Computed values

Within EAM (force field), CoNi₃Pd₄ (R3m, no. 160) is found to have a volume of 13.2 Å³ per atom.
Ir₈Ni (I4/mmm, no. 139) ([100] axis strained uniaxially by -0.75%) was studied in PET-OMat-S (machine-learned potential), where its volume equals 14.1 Å³ per atom.
Within PET-OMat-S (machine-learned potential), Ti₂Mn₂Co₂AlGe (P4̄m2, no. 115) is found to have a volume of 12.4 Å³ per atom.
Ga₂AlPAs₂ (Imm2, no. 44) was studied in LDA, where its volume equals 21.6 Å³ per atom.
Within r2SCAN, Hg₂SnSTeSe (Cmcm, no. 63) is found to have a volume of 25.7 Å³ per atom.
Within rev-vdW-DF2, InSbSeTe₂ (R3m, no. 160) (at p = 4 GPa) is found to have a volume of 27.6 Å³ per atom.
Co7RuNi2 (P3m1) was studied in PBEsol, where its volume equals 10.7 Å³ per atom.
Within PBEsol, Ni₆CoAl (P4/mmm, no. 123) is found to have a volume of 10.6 Å³ per atom.
Within PET-OMat-S (machine-learned potential), LiMgCu12Al2 (Imm2) is found to have a volume of 12.5 Å³ per atom.
Within r2SCAN, GeSnC (F222, no. 22) is found to have a volume of 18.5 Å³ per atom.
ZrTi2VC4 (C2/m) (-3.6% biaxial strain in the (001) plane) was studied in PET-MAD-S 1.6 (machine-learned potential), where its volume equals 10.1 Å³ per atom.
HfSnS₄ (C2/m, no. 12) (under biaxial strain of +1.5% in the (100) plane) was studied in HSE06+D3, where its volume equals 23.8 Å³ per atom.
RuW₃Ni₂Ag₂Al₈ (Fmmm, no. 69) was studied in MACE-MPA-0 (machine-learned potential), where its volume equals 14.5 Å³ per atom.
Within HSE06, In6WO12 (R-3) (+0.75% biaxial strain in the (11-20) plane) is found to have a volume of 12.4 Å³ per atom. Experiment gives unstrained In6WO12 (R-3) a volume of 12.19 Å³/atom (diffraction).
ZnP2 (R3m) (-0.5% biaxial strain in the (11-20) plane) was studied in r2SCAN, where its volume equals 15.8 Å³ per atom. As measured, unstrained ZnP2 (P43212) has a volume of 19.82 Å³/atom (diffraction).
Within PET-OMat-S (machine-learned potential), Y4As3P (Pm-3m) is found to have a volume of 24.3 Å³ per atom.